{"formula": "Ba2Au3CuAs4", "sg": "C222, #21", "case": "Ag_{Au} (5-fold site), site fraction 1/9", "xc": "r2SCAN+SOC", "DOS near E_F (about ±0.4 eV) [states/eV per atom]": 0.355}
{"formula": "Sn6Sb2TeSe3", "sg": "P-1", "case": "P substituting for Se (site 2 of 2), 1 in 9", "xc": "optB88-vdW", "remark": "doubtful: the cells may differ in a second way, such as a distortion that only some of them made, so their differences needn't come from the stated change", "DOS near E_F (about ±0.4 eV) [states/eV per atom]": 0.413}
{"formula": "HfFeCo4", "sg": "F-43m, #216", "case": "Co_{Hf}⁰, 24-site supercell", "xc": "DFT-HSE06", "DOS near E_F (about ±0.4 eV) [states/eV per atom]": 0.369, "spin polarization ratio near the Fermi energy [%]": -14.53, "total spin moment m_s of the cell [μB]": 41.56, "largest local spin magnetic moment μ_spin [μB]": 3.439}
{"formula": "La2Zn5Al3", "sg": "C222, #21", "xc": "DFT-PBEsol", "DOS near E_F (about ±0.4 eV) [states/eV per atom]": 0.436}
{"formula": "Ag3CuZn12", "sg": "P4/mmm, #123", "xc": "BLYP", "DOS near E_F (about ±0.4 eV) [states/eV per atom]": 0.293}
{"formula": "MnRu5", "sg": "P2/m, #10", "xc": "DFT-PBEsol", "DOS near E_F (about ±0.4 eV) [states/eV per atom]": 1.113, "spin polarization ratio near the Fermi energy [%]": 1.12, "largest local spin magnetic moment μ_spin [μB]": 1.618}
{"formula": "Heusler TaCo2Al", "experiment": "ordered moment = 0.75 μB (for Co)", "xc": "DFT-HSE06", "DOS near E_F (about ±0.4 eV) [states/eV per atom]": 0.186, "spin polarization ratio near the Fermi energy [%]": 54.24, "largest local spin magnetic moment μ_spin [μB]": 1.374}
{"formula": "Rh2Pt", "sg": "P-3m1, #164", "case": "Ir_{Pt}, site fraction 1/9", "xc": "DFT-HSE06", "DOS near E_F (about ±0.4 eV) [states/eV per atom]": 1.030}
{"formula": "ordered Sn0.25Ge0.75", "sg": "R-3m, #166", "case": "Al_{Ge} (site 3 of 3), 16.7% Al substitution", "xc": "revTPSS", "DOS near E_F (about ±0.4 eV) [states/eV per atom]": 0.204}
{"formula": "D019 WIr3", "sg": "P63/mmc", "xc": "WC", "DOS near E_F (about ±0.4 eV) [states/eV per atom]": 0.574}
{"formula": "Mg2Au2Ag", "sg": "P4/mbm, #127", "case": "V_{Au}⁰, 30-site supercell", "xc": "r2SCAN+SOC", "DOS near E_F (about ±0.4 eV) [states/eV per atom]": 0.299}
{"formula": "Y8Sb3Te4", "sg": "C2/m, #12", "case": "Nb_{Sb} (site 1 of 2), site fraction 1/6", "xc": "DFT-HSE06", "remark": "doubtful: the average over energy may be far from the value at the Fermi level itself, and can even change the other way", "DOS near E_F (about ±0.4 eV) [states/eV per atom]": 0.406}
{"formula": "La4NiGa3", "sg": "Pmm2, #25", "xc": "DFT-r2SCAN", "DOS near E_F (about ±0.4 eV) [states/eV per atom]": 0.910}
{"formula": "Ti3Hf2C2N3", "sg": "Imm2, #44", "xc": "rev-vdW-DF2", "DOS near E_F (about ±0.4 eV) [states/eV per atom]": 0.349}
{"formula": "Mg3Y3IrCuZn", "sg": "P3, #143", "xc": "MS-B86bl", "DOS near E_F (about ±0.4 eV) [states/eV per atom]": 0.770}
{"formula": "keithconnite (Pd20Te7)", "xc": "r2SCAN+rVV10", "DOS near E_F (about ±0.4 eV) [states/eV per atom]": 0.426}